DFT results

* trigonal Sn$_2$GeSe$_6$ in P$\bar{3}$1m, trigonal, +2.4% biaxial strain parallel to (0001), zero out-of-plane strain: PBEsol+D3 calculated smallest direct gap 0.506 eV
* In6PtGe2O9 in Fm-3m, +1.5% biaxial strain in the (001) plane, other dimensions held: HSE06@PBE calculated smallest direct gap 2.149 eV
* cristobalite-type BAsO$_4$, uniaxial strain ε = +3% along [110]: PBE0@PBE calculated smallest direct gap 7.456 eV
* monoclinic ordered Ge$_{0.25}$Si$_{0.75}$O$_2$ in C2, monoclinic, uniaxial strain ε = +1.2% along [010]: PBE+D3(BJ) calculated smallest direct gap 4.837 eV
* yavapaiite-type BaGeP$_2$O$_8$, uniaxial strain ε = -1% along [100]: GGA-PBE calculated smallest direct gap 4.457 eV
* tetragonal ordered Hf$_{0.5}$Zr$_{0.5}$O$_2$ in I4$_1$/a, tetragonal, [001] axis strained by +2.4%, remaining dimensions unchanged: GGA-PBEsol calculated smallest direct gap 4.363 eV
* cubic Cs$_2$CuAsCl$_6$ in Fm$\bar{3}$m, cubic: PW91 calculated smallest direct gap 1.414 eV
* B1 LiF, under 7.5 GPa: GW (G₀W₀@PBE) calculated smallest direct gap 14.60 eV [experiment: LiF (Fm-3m) at ambient pressure: band gap 13.6 eV (direct)]
* orthorhombic-II HfO$_2$, biaxial ε$_∥$ = -0.75%, (100) plane: r2SCAN+rVV10 calculated smallest direct gap 3.822 eV [experiment: unstrained HfO2 (monoclinic, P21/c): smallest direct gap 5.61 eV (powder, 300 K, diffuse reflectance)]
* monoclinic ordered Cd$_{0.5}$Zn$_{0.5}$WO$_4$ in P2, monoclinic, biaxial ε$_∥$ = -3%, (001) plane: GGA-PBEsol calculated smallest direct gap 2.836 eV
* rhombohedral LaYAl$_2$O$_6$ in R32, rhombohedral, biaxial ε$_∥$ = -1%, (0001) plane: GGA-PBE calculated smallest direct gap 4.631 eV
* GaAl2BN4 in P3m1: optB88-vdW calculated smallest direct gap 3.507 eV